compound & symmetry & case & theory & result & experiment \\
\hline
TaOsP & Pnma & (210) surface & r²SCAN & surface energy 1.98 J/m² & - \\
beta-B2O3 & Cmc21 & - & r²SCAN, Reuss's bound at 300 K & Reuss bulk modulus at 300 K by r2SCAN 168.8 GPa & bulk modulus = 169.9 GPa (XRD equation of state) \\
Cs2LiCu5Se6 & P-4m2 & - & r²SCAN & least plasma energy over polarisations 0.83 eV; ratio of the second-greatest to the greatest of the three principal plasma energies 1; share of sunlight that a flat surface absorbs 62 %; transmittance of daylight through a film 200 nm thick 7 %; plasmonic quality −ε1/ε2 at 555 nm 0.00; reflectance at 555 nm 16 % & - \\
Ba2Hf2Ge3O12 & P2_1 & - & r²SCAN & net magnetic moment 0.00 μB per atom & - \\
BaMgSi & P4/nmm & - & r²SCAN+rVV10 & density 3.75 g/cm³; energy above competing phases -95 meV/atom; cohesive energy 3.45 eV/atom; states at Fermi level 0.09 per eV per atom & density = 3.76 g/cm³ (anti-PbFCl type, from cell volume, X-ray) \\
MnCo3 & P6_3/mmc & - & r²SCAN & volume 11.5 Å³ per atom & - \\
Mg2AgB2 & R-3m & - & r²SCAN & bulk modulus 99 GPa & - \\
CaSnSe2 & R-3m & - & r²SCAN+rVV10 & volume 26.8 Å³ per atom & - \\
ScNb3O6 & R-3 & - & r²SCAN, with PBEsol+U's ε∞ & static dielectric constant 17.3 & - \\
MnSiB & I4mm & (110)-oriented surface, spin-unpolarized & r²SCAN & work function 4.33 eV & - \\
BaMgSn2O6 & C2/m & - & r²SCAN & volume 16.1 Å³ per atom & - \\
CsYCd2Te4 & C2/m & - & r²SCAN+rVV10 & volume 37.1 Å³ per atom & - \\